MgCrO₄ (magnesium chromate) (Cmcm) by PBE => volume per atom 12.7 Å³ per atom; vs expt.: volume 11.78 Å³/atom (diffraction)
kyanite (Al₂SiO₅) (P1̄), pressure: 4.5 GPa by PBEsol => volume per atom 9.0 Å³ per atom; vs expt.: Al2SiO5 (P-1) at ambient pressure: volume 9.17 Å³/atom (298 K, diffraction)
TiNbSe₄ (Cmmm) by PBE => volume per atom 23.6 Å³ per atom
B2 TiCo by MACE-MPA-0 (machine-learned potential) => volume per atom 13.3 Å³ per atom
Al₂AsSb (P3m1) by PBE+D3(BJ) => volume per atom 26.0 Å³ per atom
GaAl₃O₆ (R3̄), uniaxially strained by -1% along [112̄0] by PET-OMAD-S (machine-learned potential) => volume per atom 8.8 Å³ per atom
LaYO₃ (lanthanum yttrium oxide) (P3m1), (0001)-plane biaxial strain: +1% by PBE => volume per atom 15.4 Å³ per atom
Ca (calcium) (Fm3̄m), pressure: 8 GPa by PBEsol+D3(BJ) => volume per atom 29.2 Å³ per atom
AgTaO3 (R-3c) by r2SCAN+rVV10 => volume per atom 12.0 Å³ per atom; vs expt.: AgTaO3 (R3c): volume 12.10 Å³/atom (diffraction)
Co₂PtSi₆ (I4/mmm) by revPBE => volume per atom 14.2 Å³ per atom
cubic perovskite potassium iron(II) fluoride by PBEsol (remark: not the ground state) => volume per atom 13.6 Å³ per atom; vs expt.: volume 13.98 Å³/atom (diffraction)
WSiC2 (P63mc), -1% biaxial strain in the (0001) plane by PBEsol => volume per atom 11.4 Å³ per atom
Au2WS4 (P-42m) by PET-OMat-S+D3(BJ) (machine-learned potential) => volume per atom 24.3 Å³ per atom
MgZnO₂ (P3m1) by MACE-MPA-0 (machine-learned potential) => volume per atom 9.9 Å³ per atom
SrAl2HfO6 (Imm2), -0.8% biaxial strain in the (001) plane by PBE => volume per atom 10.5 Å³ per atom
MgCdZn₂O₄ (P3m1), pressure: 4 GPa by LDA => volume per atom 12.1 Å³ per atom